Calculated properties

According to perturbation theory (r²SCAN+U), BaCu2O2 (I41/amd) (temperature: 300, bands: hse06, carriers: holes, doping: 19) has an electronic contribution to the dielectric constant as entered in AMSET of 5.0.
At the r²SCAN+rVV10 level, In2CuLiTe4 (I-42m, #121) shows a ΔH_f of -0.53 eV atom⁻¹.
According to r²SCAN, Pa7LaO19 (P-6c2, #188) has a ΔH_f of -3.85 eV atom⁻¹.
At the r²SCAN, from the optical spectrum level, Co3NiSi4 (R3) shows a free-carrier plasma energy of 3.19 eV.
According to HSEsol, Ti2LaSrO5N (Pc, #7) has a V/N of 11.7 Å^3/atom.
At the r²SCAN+U level, MoTiGdO6 (Pmc2_1, #26) shows a calculated density of 6.19 g/cc and an energy relative to the most stable decomposition products of 17 meV per atom.
At the r²SCAN level, AuCsSiP2 (Cmme, #67) shows a calculated density of 5.14 g/cc, an energy relative to the most stable decomposition products of -48 meV per atom and a crystal binding energy relative to isolated atoms of 3.63 eV atom⁻¹.
Experiment gives SnCu3 (Pmmn) a shear modulus of 41.69 GPa (293 K, from Young's modulus and Poisson's ratio measured in compression) and a Young's modulus of 123.2 GPa (ultrasonic pulse-echo). According to r²SCAN, epsilon-SnCu3 (Pmmn, #59) has a shear modulus G of 45 GPa and a Young modulus of 121 GPa.